DFT results

HSE06 predicts that a (11-20)-oriented CaCu2Al surface in R3m, no. 160 (8.3-Å-thick slab) has a calculated band-gap energy of 0.00 eV.
HSE06 predicts that a (1 0 0)-oriented PtSnS surface in Pca21, no. 29 (12.2-Å-thick slab) has a calculated band-gap energy of 0.49 eV.
MS2 predicts that LiSnBr3 in Cmc21, no. 36 has a calculated band-gap energy of 2.95 eV.
r2SCAN+SOC predicts that the (110) surface of NbCuAl in I4mm (8.1 Å film) has a calculated band-gap energy of 0.00 eV.
PBE0 predicts that ordered Cs2As0.5P2.5 in Cm, no. 8 has a calculated band-gap energy of 2.08 eV.
HISS gives a (1 0 0)-oriented NbWMo4 surface in Cmm2, no. 35 (9.5-Å-thick slab) a calculated band-gap energy of 0.00 eV.
LDA gives a (10-10)-oriented La6In2Al surface in P-62m, no. 189 (7.3-Å-thick slab) a calculated band-gap energy of 0.00 eV.
As measured, bulk SnNb2O6 (C2/c) has an optical gap of 2.3 eV (powder, diffuse reflectance). HSE06 predicts that the (001) surface of SnNb2O6 in C2/c (8.3 Å film) has a calculated band-gap energy of 3.47 eV.
LDA predicts that a (110) film of MgScRhPd (about 11 Å thick, with Cd for the outermost Mg) has a calculated band-gap energy of 0.00 eV.
LDA gives the (010) surface of Rb2Au2SeTe in Amm2 (7.0 Å film) (remark: doubtful: the cells may differ in a second way, such as a distortion that only some of them made, so their differences needn't come from the stated change) a calculated band-gap energy of 1.61 eV.
PBEsol predicts that a (11-20)-oriented ordered Mg0.5Cd0.5Se0.5Te0.5 surface in R3m, no. 160 (11.0-Å-thick slab) has a calculated band-gap energy of 1.73 eV.
HSE06 predicts that BaSrNCl in R3m, no. 160 has a calculated band-gap energy of 2.53 eV.
BLYP predicts that Rb3NaAu2Sb2 in Pm has a calculated band-gap energy of 0.83 eV.
HSE12s predicts that LuMn2C2 in Fddd has a calculated band-gap energy of 0.00 eV.
HSE06 gives a (110) thin film of TiVO4 (thickness ≈ 14 Å, indexed as {112} in the underlying tetragonal cell) (remark: doubtful) a calculated band-gap energy of 0.85 eV.
AM05 predicts that AgLaO2 in R-3m, no. 166 has a calculated band-gap energy of 2.90 eV.
HSE06 gives a (0 1 0)-oriented Sc6As5Se surface in C2/m, no. 12 (11.5-Å-thick slab) a calculated band-gap energy of 0.00 eV.
HSE06 gives ordered In0.5Ga0.5Se in P-1, no. 2 a calculated band-gap energy of 0.50 eV.
r²SCAN predicts that Pd3Se4 in C2/m, no. 12 has a calculated band-gap energy of 0.00 eV.
HSEsol gives a (10-10)-oriented CdCo2F6 surface in P-31m, no. 162 (4.5-Å-thick slab) a calculated band-gap energy of 4.01 eV.
HSEsol gives a (10-10)-oriented GaAl2P3 surface in P31m, no. 157 (17.3-Å-thick slab) a calculated band-gap energy of 2.33 eV.
r²SCAN predicts that a (1 1 0)-oriented ZrAg5 surface in P4/mmm, no. 123 (6.2-Å-thick slab) has a calculated band-gap energy of 0.00 eV.
HSE06 predicts that the (110) surface of Cu2O3 in Fdd2 (3.7 Å film) has a calculated band-gap energy of 1.32 eV.
PBEsol+DMFT predicts that a sheet of WMoSTe3 in P21/m (2 layers) has a calculated band-gap energy of 0.89 eV.
HSE06 gives Ti6NO in P-31c, no. 163 a calculated band-gap energy of 0.00 eV.
HSE06 predicts that CuFeSb in R3m, no. 160 has a calculated band-gap energy of 0.00 eV.
Experimentally, Sr3SiO (Pnma) has an optical gap of 0.84 eV (from a Tauc plot for a direct gap, at room temperature, by diffuse reflectance, on a pressed powder). HSE12s gives a (0 0 1)-oriented orthorhombic antiperovskite Sr3SiO surface (3.5-Å-thick slab) a calculated band-gap energy of 0.29 eV.
In experiments on TiIr (phase not stated), the band gap is 0 eV (a metal, no gap). HSE12 gives L10 TiIr a calculated band-gap energy of 0.00 eV.
r²SCAN gives a (0 0 1)-oriented Nb3WMo8 surface in Immm, no. 71 (14.2-Å-thick slab) a calculated band-gap energy of 0.00 eV.
SOGGA predicts that a (100) thin film of In2Te (approx. thickness 9 Å, Tl instead of the outermost In) has a calculated band-gap energy of 0.00 eV.
When La2ZnTiO6 (P21/c) is measured, the band gap is 3.9 eV (powder, diffuse reflectance). HSE12s predicts that double perovskite lanthanum zinc titanate has a calculated band-gap energy of 5.13 eV.
MS-PBEl predicts that CaMg3 in P63/mmc, no. 194 has a calculated band-gap energy of 0.00 eV.